First-principles data

PtIrMo in I4mm, tetragonal
functional: DFT (PBEsol)
direction-averaged ρλ: 7.048 10⁻¹⁶ Ω m²
in-plane ρλ product: 5.302 10⁻¹⁶ Ω m²
ρ × λ parallel to the c axis: 20.67 10⁻¹⁶ Ω m²
VRH Poisson's ratio: 0.287
polycrystalline longitudinal sound velocity: 5.305 km s⁻¹
S-wave velocity of the polycrystalline material: 2.901 km s⁻¹

Au₃Ti in R3̄m, rhombohedral
functional: optB88-vdW
magnetization M: 0.47 Bohr magnetons per atom

LiNbO3-type magnesium titanium trioxide, under uniaxial strain of -1.5% in the [0001] direction, other dimensions fixed
functional: HSE06+BSE
ground-state direct-exciton binding energy: 0.838 eV
energy of the first bright exciton: 4.509 eV
index of refraction n at a wavelength of 589 nm accounting for electron-hole attraction: 2.306
lab value: unstrained MgTiO3 (geikielite (hexagonal), R-3): refractive index = 2.19 (mean index)

ZnAg₂GeSe₃S in Cm, monoclinic
functional: r2SCAN meta-GGA
average bond length from S to its 4 closest atoms: 2.411 Å
average bond length from Se to its 4 closest atoms: 2.542 Å

Sr₂TeH₂ in I4/mmm, tetragonal
functional: DFT (PBEsol)
hole conductivity effective mass (directional harmonic mean): 0.593 mₑ
Voigt–Reuss–Hill shear modulus: 24.01 GPa
isotropic Young's modulus in the Voigt–Reuss–Hill (VRH) scheme: 59.87 GPa
elastic constant C11: 92.81 GPa
elastic constant C12: 14.61 GPa

MoN2 in P63/mmc, +2.4% uniaxial strain along [1-100]
functional: r2SCAN meta-GGA
E(ε) − E(0): 7.661 meV/atom
uniaxial normal stress (compression negative): 10.54 GPa

scandium orthotantalate in C2/c, monoclinic
functional: HSE03
computed lowest direct bandgap: 5.334 eV

Mo₄TiNb₃ in P4/mmm, tetragonal
functional: r2SCAN meta-GGA
mass per unit volume: 8.967 g/cm^3
average nearest-neighbor distance ⟨d_NN⟩: 2.772 Å
lattice parameter a: 3.208 Å
c lattice constant: 12.78 Å
mean Ti-site bond distance (CN = 8): 2.765 Å

Al₂ZnB₆ in P6/mmm, hexagonal
functional: HSE06 hybrid DFT
compression modulus: 195 GPa

Ti6Al3C2N in Cm, +2.4% biaxial strain in the (010) plane
functional: HSE06 hybrid DFT
min. optical phonon freq. at Γ (imag. as negative): 157.6 cm-1

Cd₃MgTeS₃ in Cm, monoclinic
functional: PET-MAD-S 1.6 (machine-learned potential)
formation enthalpy: -0.93 eV per atom

Ag₂MgSiSe₄ in I4̄2m, tetragonal
functional: TM
remark: doubtful
hole conductivity effective mass (directional harmonic mean): 0.823 mₑ

K2Pb2Se3 in C2/m
functional: r2SCAN meta-GGA
volume: 37.5 Å3/atom

AlHCl in I4/mmm, tetragonal, using the InHCl cell parameters
functional: DFT (PBEsol)
computed band gap E_g: 2.10 eV

Hg₂CdZnSeS₂Te in Pm, monoclinic
functional: TPSSh
computed band gap E_g: 0.42 eV

AlCoRuNi in Pmmm
functional: r2SCAN meta-GGA
remark: doubtful
formation enthalpy: -0.31 eV per atom

Sr₂SCl₂ in P3̄m1, trigonal
functional: HSE06+BSE
ground-state direct-exciton binding energy: 1.060 eV
energy of the first bright exciton: 4.175 eV
index of refraction n at a wavelength of 589 nm accounting for electron-hole attraction: 1.972

NiPdMg₂ in P4/mmm, tetragonal
functional: DFT-LDA
density of states N(E) averaged over approximately E_F ± 0.2 eV: 0.316 states/eV per atom

WZ indium monophosphide, under biaxial strain of -1.5% in the (101̄0) plane
functional: evGW0@PBEsol
computed lowest direct bandgap: 1.337 eV
lab value: InP (P63mc): band gap = 1.42 eV (nanostructure, 300 K, photoluminescence)

SnCoMn₂ in F4̄3m, cubic, -2.4% strain applied along the [111] axis
functional: r2SCAN meta-GGA
remark: without LO-TO splitting
highest-frequency Γ mode without LO–TO splitting: 266 cm-1

Sn₃InMo₂ in Fmm2, orthorhombic
functional: PET-OMat-S (machine-learned potential)
volume: 21.2 Å3/atom

CdBeO₂ in P4̄m2, tetragonal
functional: r2SCAN meta-GGA
static relative permittivity: 11.6

AlGa₂ScN₄ in Pmm2, orthorhombic, +1% strain applied along the [100] axis
functional: PBEsol on HSE06 bands + spin-orbit coupling
spherically averaged electron mobility μ_n (300 K): 850.5 cm2/V·s
electron mobility along the stress direction at 300 K: 935.6 cm2/V·s
electron mobility μ_e at 300 K averaged over directions normal to the stress axis: 807.9 cm2/V·s

ordered NbAs₀.₁₂₅P₀.₈₇₅ in Cmm2, orthorhombic, under biaxial strain of +1.6% in the (010) plane
functional: DFT (PBEsol)
density of states N(E) averaged over approximately E_F ± 0.4 eV: 0.271 states/eV per atom
E(ε) − E(0): 7.938 meV/atom
average in-plane stress (σ_xx + σ_yy)/2 (tensile > 0): 4.820 GPa